Computed values

alpha-PbO2-type SnO2 (Pbcn), (001) surface, 7.9 Å film
functional: HSE06@PBE
calculated smallest valence-to-conduction band gap at the same k-point: 1.925 eV
measured: SnO2 (Pbcn): band gap 3.74 eV (film, optical transmission)